First-principles data

| Crystal | Space group | System | Method | Remark | Result | experiment |
|---|---|---|---|---|---|---|
| orthorhombic Ba2PdO4 | #65 | - | LDA | doubtful: it includes the strain energy of another functional's geometry | formation energy -1.90 eV per atom | - |
| Cd2Zn3Te5 | I-4m2 | +2.4% shear strain between [100] and [001] | r2SCAN | - | energy relative to the unstrained cell 1.449 meV/atom; shear stress 0.622 GPa | - |
| hexagonal SrPtAl | #189 | - | HSE12s | - | lowest optical phonon at the zone centre (negative if imaginary) 41.80 cm⁻¹ | - |
| orthorhombic Mg2Cd3Se2Te3 | #44 | at 4 GPa | TASK | - | calculated smallest direct gap 2.639 eV | - |
| orthorhombic ordered Ge0.3Si0.7 | #44 | +1% uniaxial strain along [010] | r2SCAN+rVV10 | - | energy relative to the unstrained cell 1.049 meV/atom; uniaxial stress, positive in tension 1.615 GPa | - |
| tetragonal WAl | #123 | - | SCAN | - | calculated band gap 0.00 eV | - |
| tetragonal HgBr | #139 | - | HSE06+D3 | doubtful: two programs disagree under rev-vdW-DF2 | calculated band gap 3.12 eV | - |
| half-Heusler HfRhBi | - | - | PBEsol | - | hole mass (harmonic mean over directions) 0.211 m_e; shear modulus (Hill average) 55.96 GPa; Young's modulus (Hill average) 148.2 GPa; elastic constant C11 216.1 GPa; elastic constant C12 101.9 GPa | - |
| tetragonal CuRhAl2 | #123 | - | WC | - | density of states within about 0.4 eV of the Fermi level 0.363 states/eV per atom | - |
| rhombohedral Y2ZnGeO6 | #148 | - | SevenNet-0 (machine-learned potential) | - | lowest optical phonon at the zone centre (negative if imaginary) 123.0 cm⁻¹ | - |
| HfTaSi | P4/nmm | - | PET-OMAD-S (machine-learned potential) | - | volume 17.4 Å³ per atom | - |
| A15 V3Ga | #223 | - | rSCAN | - | formation energy -0.22 eV per atom | - |
| monoclinic Cu2ZnGeSe3Te | #8 | - | r2SCAN | - | mean distance from the Zn site to its 4 nearest neighbours 2.527 Å | - |
| cubic MgTiIrIn | #216 | - | r2SCAN | - | formation energy -0.49 eV per atom | - |
| V7Cr | I4/mmm | +3% biaxial strain in the (001) plane, other dimensions held | LDA | - | density of states within about 0.2 eV of the Fermi level 1.738 states/eV per atom | - |
| Zr3Si | Pm-3n | - | HSE06 | - | calculated band gap 0.00 eV | Zr3Si (Ti3P type, P42/n): band gap 0 eV (a metal, no gap) |
| orthorhombic ZrTiGe2O8 | #71 | at 10 GPa | rigid-ion Morse (force field) | - | lowest optical phonon at the zone centre (negative if imaginary) 169.6 cm⁻¹ | - |
| monoclinic BaP | #12 | - | PBEsol | without LO-TO splitting | highest zone-center phonon 412 cm⁻¹ | - |
| V5Ru | Cmmm | - | PBEsol | - | bulk modulus 228 GPa | - |
| monoclinic Ba2BiNbO6 | #12 | - | LDA | - | calculated band gap 2.07 eV | Ba2BiNbO6 (double perovskite, R-3): band gap 2.8 eV (film, 300 K, UV-vis-NIR absorption) |
| hexagonal Lu4C2SSe | #187 | - | PET-OMAD-S (machine-learned potential) | - | bulk modulus 100 GPa | - |
| tetragonal Zr4PdZn | #123 | - | PET-OMat-S (machine-learned potential) | - | bulk modulus 102 GPa | - |
| cubic Be3CdS4 | #215 | - | HSE06 | - | calculated band gap 4.20 eV | - |
| InAl3PSb3 | Pmm2 | - | r2SCAN+rVV10 | - | electron effective mass 0.15 electron masses | - |